Computed values

| crystal | symmetry | case | method | remark | result | experiment |
|---|---|---|---|---|---|---|
| Nb₃Ta₃PN₅ | C2 | - | PET-OMAD-S (machine-learned potential) | - | bulk modulus 285 GPa | - |
| BiSb₃Te₆ | Cm | 2D form, thickness of 2 layers | HSE06 | - | calculated smallest direct gap 0.687 eV | bulk BiSb3Te6 (alloy, R-3m): band gap 0.17 eV (FTIR absorption edge) |
| ordered GaTe₀.₂₅Se₀.₇₅ | P2/m | 2D form, thickness of 2 layers | LDA | - | ionization potential 5.64 eV | - |
| ordered FeGe₀.₅Si₀.₅(100) slab | P2₁ | d_slab = 4.6 Å | PBE | - | magnetic moment 0.96 μB/atom | - |
| wolframite-type nickel tungsten oxide(001) slab | - | d_slab = 9.8 Å | PBEsol | not the ground state | ionization potential 6.29 eV | - |
| NiCo₂Fe₃ | P2/m | - | PET-OMat-S (machine-learned potential) | - | volume 11.4 Å³/atom | - |
| ordered Ge₀.₁₂₅Si₀.₈₇₅ | R3m | As on the Ge site (As(Ge)), in-plane biaxial strain of +1%, (0001) orientation (pseudocubic {111}), 1-in-4 substitution | r²SCAN | - | calculated widest gap near the Fermi level 0.407 eV; calculated gap between filled and empty levels 0.000 eV | - |
| NiCoSi₄ | P4/mmm | neutral vacancy on the Si sublattice (V(Si)), 24 atoms per supercell | r²SCAN | - | density of states within about 0.4 eV of the Fermi level 0.287 states/eV per atom | - |